Calculated properties

Task: estimate the DFT-r2SCAN result for La2Si3N4O3 (space group P-421m).
Answer: stiffness matrix element C13 96.71 GPa, stiffness matrix element C33 253.3 GPa, stiffness matrix element C44 80.37 GPa, ν_H 0.269, polycrystalline longitudinal elastic wave velocity v_l 7.532 km/s and polycrystalline shear wave velocity 4.236 km/s

Task: estimate the DFT-PBEsol result for TaNb5AsP5 (space group Cm, monoclinic) (+1.5% (010) biaxial strain).
Answer: mean atomic volume 16.1 Å^3/atom

Experimentally, unstrained Se (trigonal, P3121) has a highest zone-centre phonon of 233 cm⁻¹ (vibrational spectroscopy).
Task: estimate the PBE+D3(BJ) result for Se (selenium) (space group P3121, trigonal) (+1.2% (0001) biaxial strain) (remark: without LO-TO splitting).
Answer: highest-frequency Γ mode without LO–TO splitting 205 cm-1

Task: estimate the DFT-r2SCAN result for IrNiSi (space group Amm2).
Answer: electronic DOS in a window of about ±0.2 eV centered on the Fermi energy 0.666 states/eV per atom

Q: What does PET-MAD-S 1.6 (machine-learned potential) give for Au4NF (space group P-43m, cubic) (under 5 GPa pressure)?
A: The mean atomic volume is 17.7 Å^3/atom.

Q: What does DFT-PBE give for LaB2C2 (space group P4/mbm, tetragonal) (+2% (001) biaxial strain)?
A: The theoretical VBM–CBM gap is 0.00 eV.

Q: What does DFT-r2SCAN give for Cd2HgSeTe2 (space group P3m1, trigonal) (+0.75% (0001) biaxial strain)?
A: The E(ε) − E(0) is 0.657 meV/atom and the mean in-plane stress σ_∥ (positive = tensile) is 0.523 GPa.

Q: What does HSE06@PBE give for a freestanding sheet of Ge2SSe?
A: The ionization energy is 4.91 eV.

In the lab, LiAs (monoclinic, P21/c) shows a density of 3.77 g/cm³ (X-ray).
Q: What does DFT-PBEsol give for LiAs (space group P63/mmc)?
A: The calculated density is 4.232 g/cm³, the mean NN distance is 2.477 Å, the lattice constant a is 3.945 Å, the c lattice constant is 4.767 Å and the average Li-site bond length (8 nearest neighbors) is 2.524 Å.

Task: estimate the AM05 result for MgPbSSe (space group R3m, rhombohedral).
Answer: formation energy -0.93 eV/atom

Task: estimate the DFT-r2SCAN result for Na2Li2OS (space group R3m, rhombohedral).
Answer: electron band mass 0.42 mₑ

Task: estimate the revPBE+D3(BJ) result for In3GaAlP5 (space group Cm, monoclinic) (remark: doubtful: it includes the strain energy of another functional's geometry).
Answer: formation energy -0.28 eV/atom

Task: estimate the DFT-r2SCAN result for Sn2HfTiO6 (space group Amm2, orthorhombic).
Answer: hole eff. mass (directional harmonic avg.) 0.519 mₑ

Q: What does PET-OMAD-S (machine-learned potential) give for BaSrHf2O6 (space group I-42m, tetragonal) (+1% (110) biaxial strain)?
A: The mean atomic volume is 14.1 Å^3/atom.

Q: What does MACE-MPA-0 (machine-learned potential) give for YTaCu2Si4 (space group P4mm, tetragonal) (+1.6% (110) biaxial strain)?
A: The mean atomic volume is 16.2 Å^3/atom.

Task: estimate the DFT (LDA) result for Sc3AlO6 (space group Cm, monoclinic).
Answer: theoretical VBM–CBM gap 3.58 eV